DFT results

Within DFT (PBEsol), B2AsN (space group P-4m2) is found to have a bulk modulus of 206 GPa.

Within PET-OMAD-S (machine-learned potential), antifluorite Mg2Ge (at 3 GPa) is found to have a bulk modulus of 58 GPa. When Mg2Ge (Fm-3m) at ambient pressure is measured, the bulk modulus is 54.6 GPa (single crystal, from measured single-crystal elastic constants).

YCd (space group Pm-3m) was studied in DFT (PBEsol), where its bulk modulus equals 64 GPa.

Within DFT (PBEsol), hexagonal diamond Sn (space group P6_3/mmc) is found to have a bulk modulus of 42 GPa. When Sn (I41/amd) is measured, the bulk modulus is 53 GPa.

rock-salt SrO (space group Fm-3m) was studied in DFT (PBEsol), where its bulk modulus equals 94 GPa. In the lab, it shows a bulk modulus of 88 GPa (rocksalt, adiabatic).

tetragonal AgGaS2 was studied in DFT (PBEsol), where its bulk modulus equals 73 GPa. In experiments on it, the bulk modulus is 66.8 GPa.

TaMo2Pt (space group P4_2/mmc) was studied in PET-MAD-S 1.6 (machine-learned potential), where its bulk modulus equals 215 GPa.

Within PET-MAD-S 1.6 (machine-learned potential), La3CdHg2 (space group P-3m1) is found to have a bulk modulus of 50 GPa.

Within DFT (PBEsol), LiPt (space group P-6m2) is found to have a bulk modulus of 129 GPa.

Mg8SnSi3 (space group Pm-3m) was studied in DFT (PBEsol), where its bulk modulus equals 53 GPa.

TaNb2C3 (space group P-3m1) was studied in DFT (PBEsol), where its bulk modulus equals 328 GPa.

Li8Se3S (space group Pm-3m) was studied in DFT (PBEsol), where its bulk modulus equals 37 GPa.

Within r2SCAN meta-GGA, TiVMoC2 (space group R3m) is found to have a bulk modulus of 244 GPa.

AlBN2 (space group Pm) was studied in rev-vdW-DF2, where its bulk modulus equals 137 GPa.

Within DFT (PBEsol), chalcopyrite LiGaTe2 (at 1 GPa) is found to have a bulk modulus of 34 GPa.

tetragonal rutile SnO2 was studied in DFT (PBEsol), where its bulk modulus equals 190 GPa. In experiments on it, the bulk modulus is 200 GPa (cassiterite, isothermal).

Within DFT (PBEsol), A15 V3Ir is found to have a bulk modulus of 261 GPa.

Within DFT (PBEsol), chalcopyrite GaAlN2 is found to have a bulk modulus of 195 GPa.

Within DFT (PBEsol), SrAlSiH (space group P3m1) is found to have a bulk modulus of 55 GPa.

Within DFT (PBEsol), CdHgSe2 (space group R3m) is found to have a bulk modulus of 52 GPa.

Cd4SeS3 (space group P-43m) was studied in DFT (PBEsol), where its bulk modulus equals 59 GPa.

Li2CN2 (space group I4/mmm) (+3% biaxial strain in the (001) plane) was studied in DFT (PBEsol), where its bulk modulus equals 45 GPa.

B2NP (space group Cm) was studied in GFN1-xTB (tight binding), where its bulk modulus equals 188 GPa.

TiMo2 (space group I4/mmm) was studied in r2SCAN meta-GGA, where its bulk modulus equals 203 GPa.